According to r²SCAN, CoRh<sub>2</sub>Fe(100) [I-4m2] (3.6 Å thick film) has a density of states within about 0.2 eV of the Fermi level of 0.914 states/eV per atom, a spin polarisation near the Fermi level of -48.49 % and a largest spin moment on one atom of 3.310 μB.
According to GGA-PBEsol, a neutral Ni-on-Si antisite (9-fold site) in Hf2ZrNi4Si4 [C2/m] (33-atom cell) has a density of states within about 0.4 eV of the Fermi level of 0.498 states/eV per atom.
At the r2SCAN+rVV10+SOC level, Cu<sub>2</sub>Au(001) [I4<sub>1</sub>/amd] (17.2 Å thick film) shows a surface energy of 1.58 J/m2.
At the optPBE-vdW level, Br substituting for Se (Br<sub>Se</sub>) (site 3 of 5) in ZnCd<sub>7</sub>Se<sub>5</sub>Te<sub>3</sub> [P3m1] (1 out of 15) (remark: doubtful: it includes the strain energy of another functional's geometry) shows a substitution energy of 0.07 eV.
At the SevenNet-l3i5 (machine-learned potential) level, NbK<sub>2</sub>RbO<sub>4</sub>(100) [I-42m] (11.8 Å thick film) shows a surface energy of 0.34 J/m2.
According to AM05, Zr<sub>4</sub>N [Pm-3m] has a density of states within about 0.4 eV of the Fermi level of 0.872 states/eV per atom.
At the r²SCAN level, Ga<sub>5</sub>Co<sub>2</sub>La(100) [Immm] (6.0 Å thick film) shows a calculated band gap of 0.00 eV.
At the revTPSS level, Y<sub>4</sub>SiPTeSe [P2/m] (remark: doubtful: it includes the strain energy of another functional's geometry) shows an energy of mixing from Y4SiPSe2 and Y4SiPTe2 in the P2/m structure of 14.67 meV/atom.
According to r²SCAN, a neutral missing Te atom (V<sub>Te</sub>) in BiCsSTe [R3m] (supercell size: 28 atoms, reference: pure elements) has a formation energy of 1.86 eV.
According to GGA-PBEsol, ZnRh<sub>2</sub>B(110) [Cmcm] (5.6 Å thick film) has a work function of 4.38 eV.
According to HSE, Al<sub>3</sub>ZnCo<sub>2</sub>(101) [P4/mmm] (5.5 Å thick film) (remark: doubtful) has a work function of 4.07 eV.
At the r²SCAN level, HfTi<sub>2</sub>CN<sub>2</sub> [P-3m1] shows a density of states within about 0.4 eV of the Fermi level of 0.329 states/eV per atom.
At the r²SCAN level, CdCu<sub>2</sub>GeSe<sub>3</sub>S [Cm] shows an onset of strong absorption (10 per μm) of 1.451 eV, a reflectance at 589 nm of 26.41 %, a refractive index at 589 nm of 2.770, an extinction coefficient at 589 nm of 0.919, a refractive index at 193 nm of 2.144 and an extinction coefficient at 193 nm of 1.755.
At the GGA-PBEsol level, a (101) slab of Fe2EuP2 [I4/mmm, No. 139] (slab thickness = 10.6 Å) shows a density of states within about 0.2 eV of the Fermi level of 1.216 states/eV per atom, a spin polarisation near the Fermi level of 39.06 % and a largest spin moment on one atom of 6.675 μB.
According to MACE-MPA-0 (machine-learned potential), Co<sub>2</sub>Sb<sub>2</sub>TeS [P2<sub>1</sub>] has a formation energy of -0.25 eV/atom.
At the r2SCAN+rVV10 level, Sn<sub>2</sub>VMnSe<sub>8</sub> [P-1] (remark: not the ground state) shows a density of states within about 0.4 eV of the Fermi level of 0.410 states/eV per atom, a spin polarisation near the Fermi level of 48.35 %, a shear modulus (Hill average) of 16.93 GPa, a Young's modulus (Hill average) of 44.09 GPa, a largest spin moment on one atom of 3.499 μB and an energy of mixing from MnSnSe4 and VSnSe4 in the C2/m structure of 3.615 meV/atom.
According to LDA, a neutral missing In atom (V<sub>In</sub>) in InCu<sub>6</sub>Si [Pmm2] (supercell size: 32 atoms) has a density of states within about 0.4 eV of the Fermi level of 0.307 states/eV per atom.
According to HISS, Ag substituting for Cu (Ag<sub>Cu</sub>) in Al<sub>2</sub>CuO<sub>4</sub> [Fd-3m] (1 out of 4) has a net spin moment of the cell of 4 μB and a largest spin moment on one atom of 0.843 μB.
According to HSE, Si substituting for C (Si<sub>C</sub>) in PbCsCO<sub>3</sub>F [P-6m2] (1 out of 6) (remark: doubtful: the cell's symmetry or starting geometry may have kept it from a lower structure) has a calculated widest gap near the Fermi level of 4.832 eV and a calculated gap between filled and empty levels of 4.832 eV. When undoped PbCsCO3F (P-6m2) is measured, the band gap is 4.1 eV (experimental value quoted from Tran et al. 2014).
According to r²SCAN, PtRh<sub>2</sub>(0001) [P-3m1] (13.2 Å thick film) has a work function of 5.21 eV.
According to GGA-PBEsol, AlB<sub>2</sub>PAs<sub>2</sub>(100) [Imm2] (5.3 Å thick film) has a surface energy of 1.17 J/m2.
At the HISS level, a neutral Hf antisite on the Cr site (Hf<sub>Cr</sub>) in Cr<sub>2</sub>ZrHf<sub>2</sub>N<sub>5</sub> [R-3m] (supercell size: 40 atoms) shows a net spin moment of the cell of 19.77 μB and a largest spin moment on one atom of 2.766 μB.
According to rVV10, Ge<sub>2</sub>BiGaTe<sub>5</sub> [R3m] has a formation energy of -0.13 eV/atom.
According to MACE-MPA-0 (machine-learned potential), Cu substituting for Co (Cu<sub>Co</sub>) in Co<sub>4</sub>FeTi [F-43m] (1 out of 16) has a substitution energy of 0.41 eV.
At the r2SCAN+rVV10+SOC level, Mo substituting for W (Mo<sub>W</sub>) (next to 2 Se and 4 Te) in a sheet of W<sub>2</sub>SeTe<sub>3</sub> (1 out of 12) (remark: doubtful: it includes the strain energy of another functional's geometry) shows a substitution energy of -0.70 eV.
At the PET-OMat-S+D3(BJ) (machine-learned potential) level, ScNa2SbSe3S [#6] shows a transverse speed of sound in a polycrystal of 2.585 km/s and an elastic Debye temperature of 300.2 K.
At the r²SCAN level, a neutral Pd antisite on the Ga site (Pd<sub>Ga</sub>) in GaPd<sub>5</sub>Zr [P4/mmm] (supercell size: 28 atoms, reference: pure elements) shows a formation energy of 3.20 eV.
According to SevenNet-l3i5 (machine-learned potential), Ni<sub>8</sub>PtCo<sub>2</sub>(100) [C2/m] (18.4 Å thick film) has a surface energy of 2.61 J/m2.
At the PET-OMat-S (machine-learned potential) level, Sn<sub>4</sub>PtIr<sub>3</sub>Mn<sub>4</sub> [P-43m] (remark: not the ground state) shows a shear modulus (Hill average) of 22.61 GPa, a Young's modulus (Hill average) of 63.40 GPa, a highest zone-centre vibration of the computed cell of 189.7 cm⁻¹, an energy of mixing from MnPtSn and MnIrSn in the F-43m structure of 3.295 meV/atom, a Poisson's ratio (Hill average) of 0.402 and a longitudinal speed of sound in a polycrystal of 3.645 km/s.
According to HSE, InAg<sub>2</sub>Zr [Fm-3m] has a density of states within about 0.2 eV of the Fermi level of 0.307 states/eV per atom and a mean Fermi velocity of 7.892 10⁵ m/s.
According to HSE, Hg<sub>2</sub>Cd<sub>2</sub>SeTe<sub>3</sub> [Pm] has a calculated widest gap near the Fermi level of 0.339 eV and a calculated gap between filled and empty levels of 0.339 eV.
At the r²SCAN level, GaInSb<sub>2</sub>(110) [Pmc2<sub>1</sub>] (11.6 Å thick film) shows an ionization potential of 4.70 eV.